CuAu-ordered GaAlN2 in P-4m2
functional: DFT (LDA)
computed minimum direct band gap: 2.863 eV

V2BiTaO10 in Pm
functional: PBE0
computed minimum direct band gap: 2.574 eV

Ag2MgSiS4 in I-4, +3% biaxial strain in the (001) plane
functional: HSE06@PBE
computed minimum direct band gap: 3.047 eV

Hf2GeSiO8 in Pmmm
functional: HSE06@PBE
computed minimum direct band gap: 3.427 eV

silver gallium sulfide in I-42d, on the lattice of AgGaSe2
functional: HSE06@PBE
computed minimum direct band gap: 1.703 eV
lab value: unstrained AgGaS2 (I-42d): band gap 2.62 eV (298 K)

SnTiPb2O6 in P4/mmm
functional: r2SCANh
computed minimum direct band gap: 2.918 eV

omeiite (OsAs2) in Pnnm
functional: RPBE
computed minimum direct band gap: 0.886 eV

HgClI in P-4m2, +1.5% shear strain between [100] and [001]
functional: GW (G0W0 from PBE)
computed minimum direct band gap: 1.483 eV

Al2AsSb in C222, -4.5% uniaxial strain along [100], other dimensions held
functional: HSE06@PBE
computed minimum direct band gap: 1.647 eV

sodium lanthanum titanate in Amm2, +3.6% shear strain between [010] and [001]
functional: AM05
computed minimum direct band gap: 2.568 eV

strontium zinc tungstate in P21/c, +1.5% uniaxial strain along [010]
functional: HSE06@PBE
computed minimum direct band gap: 5.136 eV

berthierite (FeSb2S4), +1.2% biaxial strain in the (001) plane
functional: PBE0
computed minimum direct band gap: 2.627 eV

ScAlN2 in P3m1
functional: GW (G0W0 from LDA)
computed minimum direct band gap: 4.471 eV

ordered Ta1.5Nb0.5O5 in Amm2, at 1.5 GPa
functional: DFT-PBEsol
computed minimum direct band gap: 2.924 eV

Ga2Al2PAs3 in Amm2
functional: hybrid DFT (HSE06)
computed minimum direct band gap: 2.007 eV

GeCO4 in F-43m
functional: DFT-PBE
remark: doubtful
computed minimum direct band gap: 3.154 eV

cesium calcium bromide in P63/mmc
functional: DFT-PBEsol
computed minimum direct band gap: 4.071 eV

alumina in R3m
functional: DFT-PBEsol
computed minimum direct band gap: 4.071 eV
lab value: Al2O3 (sapphire, R-3c): band gap 8.86 eV (perpendicular orientation)

VNbZnCdO7 in P1, -3% biaxial strain in the (001) plane, other dimensions held
functional: PBEsol0
computed minimum direct band gap: 5.141 eV

BaSrTi2O6 in Fm-3m, +3% biaxial strain in the (111) plane
functional: DFT-PBE
computed minimum direct band gap: 1.507 eV
lab value: BaSrTi2O6 (alloy, Pm-3m): smallest direct gap 3.96 eV (film, optical transmittance)

ZrPCl in P3m1, -0.8% biaxial strain in the (0001) plane
functional: GW (G0W0 from PBE)
computed minimum direct band gap: 2.436 eV

ordered Hf0.75Ti0.25O2 in I-42m, at 8 GPa
functional: revTPSS
computed minimum direct band gap: 3.727 eV

ordered WS1.25Se0.75 in P3m1
functional: optB88-vdW
computed minimum direct band gap: 0.857 eV

Bi3Sb5 in R3m, -0.75% biaxial strain in the (0001) plane
functional: PBE0
computed minimum direct band gap: 0.992 eV

AlSc3Y4N8 in P2/m
functional: HSEsol
computed minimum direct band gap: 1.015 eV

ordered Hg0.5Zn0.5S in P3m1
functional: GW (G0W0 from PBE)
computed minimum direct band gap: 1.059 eV

Al3P2As in P3m1, +0.75% uniaxial strain along [1-100]
functional: SCAN
computed minimum direct band gap: 2.152 eV

GaNO4 in P3221
functional: HSE06@PBE
computed minimum direct band gap: 5.762 eV

Y2GeSiO7 in C2/m, -3% uniaxial strain along [100], other dimensions held
functional: HSE06@PBE
computed minimum direct band gap: 6.398 eV

TiHfPb2O6 in Fm-3m
functional: DFT (LDA)
computed minimum direct band gap: 2.435 eV

hexagonal diamond silicon in P63/mmc, -0.5% biaxial strain in the (10-10) plane
functional: GW (G0W0 from LDA)
computed minimum direct band gap: 1.496 eV
lab value: unstrained Si (phase not stated): smallest direct gap 3.4 eV (4.2 K, at Γ point)

trirutile-type Al2TeO6
functional: DFT-PBE
computed minimum direct band gap: 1.854 eV